Simulation summary

We ran HSE06+D3(BJ) on MoNb3S5Se3 (P3m1) and found that its atomic volume is 19 Å³ per atom.
When BeCdSn2As4 (I-4) is calculated with PET-OMAD-S (machine-learned potential), the atomic volume is 25 Å³ per atom.
When LaSr2NaSe4 (P2/m) is calculated with MS0, the atomic volume is 30 Å³ per atom.
When Ag4KCsRb2S4 (C2/m) (under biaxial strain of -1% in the (100) plane) is calculated with DFT (PBEsol), the atomic volume is 26 Å³ per atom.
We ran rMS-RPBEl on AgTi (P-3m1) ((4+4) SL) and found that its atomic volume is 17 Å³ per atom. In experiments on AgTi (P4/mmm), the volume is 17.17 Å³/atom (diffraction).
We ran PET-MAD-S 1.6+D3(BJ) (machine-learned potential) on Zn2F3I (Cm) and found that its atomic volume is 22 Å³ per atom.
We ran r²SCAN+SOC on Bi2Ru2ZrHf (P-4m2) and found that its atomic volume is 22 Å³ per atom.
We ran DFT (r2SCAN) on Be3Hg2S2Te3 (Imm2) and found that its atomic volume is 24 Å³ per atom.
When PbCs2Cl2At2 (I4/mmm) (under 1.5 GPa pressure) is calculated with DFT (PBEsol), the atomic volume is 40 Å³ per atom.
We ran r²SCAN+rVV10 on 2H-NbS2 (under biaxial strain of -1.2% in the (0001) plane) and found that its atomic volume is 19 Å³ per atom.
When InGaN2 (R3m) is calculated with optB88-vdW, the atomic volume is 14 Å³ per atom.
We ran r²SCAN+D3(BJ) on Pt2SnSe6 (P-3m1) (under biaxial strain of +1.5% in the (0001) plane) and found that its atomic volume is 23 Å³ per atom.
We ran DFT-LDA on Mg5Cd2Te7 (R3m) and found that its atomic volume is 33 Å³ per atom.
When AlSc2N3 (Immm) is calculated with DFT (PBEsol), the atomic volume is 10 Å³ per atom.
When Hf3Al2B4 (R32) (-1.6% uniaxial strain along [1-100]) is calculated with r²SCAN+SOC, the atomic volume is 12 Å³ per atom.
We ran DFT (PBEsol) on NbRuBi (F-43m) and found that its atomic volume is 20 Å³ per atom.
When Fr2CaZnI6 (P-3m1) is calculated with DFT (r2SCAN), the atomic volume is 44 Å³ per atom.
When SnNi6Sb (P-6m2) is calculated with PET-OMat-S (machine-learned potential), the atomic volume is 13 Å³ per atom.
We ran SevenNet-0 (machine-learned potential) on CuIrRuW (Pmmm) and found that its atomic volume is 14 Å³ per atom.
When TiAuAgCs2S4 (C222) is calculated with DFT (r2SCAN), the atomic volume is 28 Å³ per atom.
We ran HSE12s on ordered Ge1.5Si1.5C (Pmm2) and found that its atomic volume is 16 Å³ per atom.
We ran HISS on CuBiO4 (Cmmm) (under biaxial strain of -0.5% in the (001) plane) (remark: doubtful: it relaxed to a cell whose proportions differ from the given one's by over 8%) and found that its atomic volume is 11 Å³ per atom.
We ran revTPSS on NbKO3 (Amm2) (under biaxial strain of +2.4% in the (001) plane) and found that its atomic volume is 14 Å³ per atom. In the lab, unstrained NbKO3 (Amm2) shows a volume of 12.94 Å³/atom (diffraction).
We ran DFT-LDA on Pb4ZnS2Te3 (R3m) and found that its atomic volume is 35 Å³ per atom.